DFT (r2SCAN) predicts that Ca2La2Ir3RuSn4 in Fmm2, no. 42 has an electronic DOS in a window of about ±0.4 eV centered on the Fermi energy of 0.542 states/eV per atom, a highest zone-center phonon frequency of the computed cell of 213.6 1/cm and an enthalpy of mixing ΔH_mix from the P4mm end members CaLaRu2Sn2 and CaLaIr2Sn2 of -4.504 meV per atom.
rVV10 gives Mg2AsPS6 in R3 a wavenumber of the lowest-lying optical phonon at the Brillouin zone centre (negative if imaginary) of 83.24 1/cm.
SevenNet-0 (machine-learned potential) predicts that Ga5Al2As4Sb3 in R3m, no. 160 (-0.5% biaxial strain in the (10-10) plane) has an atomic volume of 26.2 Å^3/atom.
DFT (r2SCAN) gives zinc blende mercuric telluride an atomic volume of 35.6 Å^3/atom. Experimentally, it has a volume of 33.70 Å³/atom (diffraction).
WC gives cadmium(II) sulfide in R3m, no. 160 a computed bandgap energy of 0.97 eV. As measured, CdS (phase not stated) has a band gap of 2.4 eV (direct, bulk).
DFT (r2SCAN) gives CuHg2InTeS3 in P1, no. 1 an atomic volume of 25.6 Å^3/atom.
DFT (PBEsol) predicts that the indium gallium aluminum phosphide InGaAl3P5 in Imm2, no. 44 (+1% biaxial strain in the (001) plane, other dimensions held) has a strain-induced change in total energy of 2.404 meV per atom and a mean biaxial stress (tension positive) of 1.771 GPa.
hybrid DFT (HSE06) predicts that the Ba-Ca-Au compound Ba2CaAu in P4/mmm, no. 123 has a Debye temperature Θ_D from the average sound velocity of 135.9 K.
DFT (PBEsol) gives SrCd2Bi2 in P-3m1 an elastic stiffness constant C33 of 54.73 GPa, an elastic stiffness constant C44 of 6.74 GPa, a Voigt-Reuss-Hill Poisson ratio ν_VRH of 0.349, an aggregate compressional wave velocity V_P of 2.646 km s⁻¹, a transverse elastic wave velocity in the polycrystal of 1.273 km s⁻¹ and a Debye temperature Θ_D from the average sound velocity of 134.8 K.
r2SCAN+rVV10 gives NaLiBe2P2 in P-3m1 a computed bandgap energy of 1.87 eV.
DFT-LDA predicts that the cesium zinc antimonide CsZnSb in R3m, no. 160 has a wavenumber of the lowest-lying optical phonon at the Brillouin zone centre (negative if imaginary) of 45.37 1/cm.
hybrid DFT (HSE06) gives the potassium silver iridium chloride K2AgIrCl6 in P-3m1, no. 164 an atomic volume of 29.0 Å^3/atom.
DFT (r2SCAN) gives the zirconium palladium antimonide Zr2PdSb3 in P-4m2, no. 115 (+1.5% biaxial strain in the (001) plane) an atomic volume of 22.9 Å^3/atom.
r2SCAN+rVV10 predicts that GeSi5C6 in Pmm2, no. 25 (remark: doubtful: it includes the strain energy of another functional's geometry) has a ΔH_f of -0.25 eV atom⁻¹.
rev-vdW-DF2 predicts that manganese metal in R-3m, no. 166 (at 15 GPa) has an electronic DOS in a window of about ±0.2 eV centered on the Fermi energy of 1.360 states/eV per atom and an average v_F of 3.069 10⁵ m/s.
DFT (r2SCAN) gives the Ba-Ag-Sn compound BaAg2Sn2 in I4/mmm, no. 139 (+1.5% biaxial strain in the (100) plane) an electronic DOS in a window of about ±0.2 eV centered on the Fermi energy of 0.365 states/eV per atom, a strain-induced change in total energy of 4.156 meV per atom and a mean biaxial stress (tension positive) of 1.589 GPa.
r2SCAN+D3(BJ) predicts that 1T-HfSe2 in P-3m1 (-1.6% uniaxial strain along [11-20]) (remark: without LO-TO splitting) has a maximum zone-center phonon frequency (no LO-TO splitting) of 226 1/cm.
DFT (PBEsol) predicts that CsCl-type MnZn (on the lattice of MnAl) has an electronic DOS in a window of about ±0.2 eV centered on the Fermi energy of 0.545 states/eV per atom, an average v_F of 2.960 10⁵ m/s, a degree of spin polarisation around E_F of -60.96 % and a largest single-site spin moment (m_max) of 2.750 μ_B. Experiment gives unstrained Mn0.50Zn0.50 (alloy, β1, CsCl type, Pm-3m) an ordered moment of 3.4 μB (for Mn, canted, total Mn moment, neutron diffraction).
HISS gives K3BAsP in Cc, no. 9 (remark: doubtful: it includes the strain energy of another functional's geometry) an enthalpy of mixing ΔH_mix from the C2/c end members K3BP2 and K3BAs2 of -0.412 meV per atom.
DFT (PBEsol) gives rock salt hafnium mononitride (+1.8% shear strain between [001] and [110]) an electronic DOS in a window of about ±0.2 eV centered on the Fermi energy of 0.295 states/eV per atom, an average v_F of 11.05 10⁵ m/s, a strain-induced change in total energy of 1.514 meV per atom and a shear stress of 2.371 GPa.
MEAM (force field) predicts that the Mg-Y compound Mg5Y in Cmmm, no. 65 (+3.6% shear strain between [001] and [100]) has a wavenumber of the lowest-lying optical phonon at the Brillouin zone centre (negative if imaginary) of 110.5 1/cm.
DFT (r2SCAN) gives SrCaNCl in P63mc an atomic volume of 21.0 Å^3/atom.
DFT (PBEsol) predicts that the lanthanum cobalt carbide LaCoC2 in Amm2, no. 38 has an electronic DOS in a window of about ±0.2 eV centered on the Fermi energy of 0.397 states/eV per atom and an average v_F of 2.047 10⁵ m/s.
r2SCAN+rVV10 gives cobalt(III) bromide in C2/m, no. 12 (on the lattice of IrBr3) a wavenumber of the lowest-lying optical phonon at the Brillouin zone centre (negative if imaginary) of 77.80 1/cm.